compound & space group & system & theory & remark & result & expt. \\
\hline
AgAlSO$_5$ & C2/c & - & r²SCAN & - & conduction-band effective mass 0.46 m_e & - \\
KYIn$_2$Cl$_6$ & R3 & - & LDA & doubtful: it relaxed to a cell whose proportions differ from the given one's by over 8% & ΔE$_f$ -1.8 eV atom⁻¹ & - \\
In$_2$AlNSb$_2$ & P3m1 & under 2 GPa pressure & r²SCAN & - & a-axis lattice constant 4.114 angstrom; lattice parameter c 10.28 angstrom; density 5.666 g/cm³; ⟨d$_{NN}$⟩ 2.361 angstrom; smallest first-neighbour distance of nitrogen 1.851 angstrom; longest N–X distance (X = first-shell neighbor) 1.851 angstrom & - \\
Ca$_2$H$_3$Br & P$\bar{3}$m1 & - & BLYP & without LO-TO splitting & highest Γ-point phonon frequency 1020 cm⁻¹ & - \\
La$_2$Pd$_2$Sn & Immm & - & HISS+SOC & - & V/N 24 Å³/atom & - \\
VRu$_2$Si & P4/mmm & - & GGA-PBEsol & - & V/N 13 Å³/atom & - \\
Y$_2$Rh$_2$Sb & Immm & - & HSE & doubtful: it includes the strain energy of another functional's geometry & ΔE$_f$ -1.1 eV atom⁻¹ & - \\
K$_3$BiTe$_4$ & I$\bar{4}$3m & lattice fixed to that of K$_3$SbTe$_4$ & r²SCAN & - & ⟨d$_{NN}$⟩ 3.106 angstrom; average distance from the Bi site to its 4 nearest neighbors 2.858 angstrom & - \\
Mg2Zn2SnSiO8 & C2/m & - & r²SCAN+rVV10 & - & conduction-band effective mass 0.31 m_e & - \\
Bi$_2$ZrO$_5$ & Cmc2$_1$ & - & AM05 & doubtful & directional harmonic mean hole mass ⟨1/m$_h$*⟩⁻¹ 1.611 m_e & - \\
SnI2 & P3m1 & +2.25% shear strain between [0001] and [1-100] & r²SCAN+rVV10 & without LO-TO splitting & highest Γ-point phonon frequency 152 cm⁻¹ & - \\
AgCd2AlTe4 & I-42m & +3% biaxial strain in the (001) plane & r²SCAN & - & V/N 33 Å³/atom & - \\
Cd$_2$PtAg & P4/mmm & - & r²SCAN+SOC & doubtful & mean Fermi velocity ⟨v$_F$⟩ 8.950 10⁵ m/s & - \\
WNb$_2$AlC$_2$ & P3m1 & - & r²SCAN & - & density of electronic states g(E) within roughly 0.4 eV on either side of the Fermi level 0.404 states/eV per atom & - \\
PbGeP$_2$ & I$\bar{4}$2d & lattice fixed to that of CdGeP$_2$ & SevenNet-l3i5 (machine-learned potential) & - & frequency of the lowest Γ-point optical mode (negative values denote imaginary frequencies) -89.16 cm⁻¹ & - \\
RbCa$_2$O$_6$At & R$\bar{3}$ & lattice fixed to that of RbSr$_2$O$_6$At & EV93 & - & computed E$_g$^dir 1.585 eV & - \\
BaCa$_3$Se$_4$ & P4/mmm & - & r²SCAN & - & a-axis lattice constant 4.371 angstrom; lattice parameter c 12.23 angstrom; density 4.077 g/cm³; ⟨d$_{NN}$⟩ 2.965 angstrom; smallest first-neighbour distance of barium 3.091 angstrom; longest Ba–X distance (X = first-shell neighbor) 3.212 angstrom & - \\
Mg$_3$Hg$_2$Se$_3$Te$_2$ & Cm & - & r²SCAN & - & directional harmonic mean hole mass ⟨1/m$_h$*⟩⁻¹ 0.454 m_e; Voigt–Reuss–Hill shear modulus 15.05 GPa; aggregate Young's modulus Y (VRH) 40.55 GPa; polycrystalline Poisson's ratio ν (Hill average) 0.347; polycrystalline longitudinal elastic wave velocity v$_l$ 3.467 km s⁻¹ & - \\
ZnHfO$_3$ & R3c & - & MACE-MPA-0 (machine-learned potential) & doubtful & Voigt–Reuss–Hill shear modulus 86.79 GPa; aggregate Young's modulus Y (VRH) 225.4 GPa; polycrystalline Poisson's ratio ν (Hill average) 0.299; polycrystalline longitudinal elastic wave velocity v$_l$ 6.134 km s⁻¹; transverse acoustic velocity v$_T$ in polycrystalline form 3.287 km s⁻¹; Debye temperature (elastic) 476.5 K & - \\
Zr$_3$TaC$_2$N$_2$ & R$\bar{3}$m & +3% biaxial (0001) strain at constant perpendicular cell length & GGA-PBEsol & without LO-TO splitting & highest Γ-point phonon frequency 614 cm⁻¹ & - \\
NiCu3 & Pmmm & - & PET-OMAD-S (machine-learned potential) & - & V/N 11 Å³/atom & - \\
Pd$_5$GeP & P4/mmm & - & r²SCAN+rVV10+SOC & - & ΔE$_f$ -0.5 eV atom⁻¹ & - \\
FeC$_2$N$_2$S$_2$ & P$\bar{1}$ & - & Hartree-Fock & - & highest spin magnetic moment among all atomic sites 1.822 μ_B & FeC2N2S2 (C2/m): ordered moment 4.95 μB (for Fe, 10 K, neutron powder diffraction) \\
Ca$_3$Al$_2$GaSi$_2$TaO$_{14}$ & C2 & - & GGA-PBEsol & - & conduction-band effective mass 0.97 m_e & - \\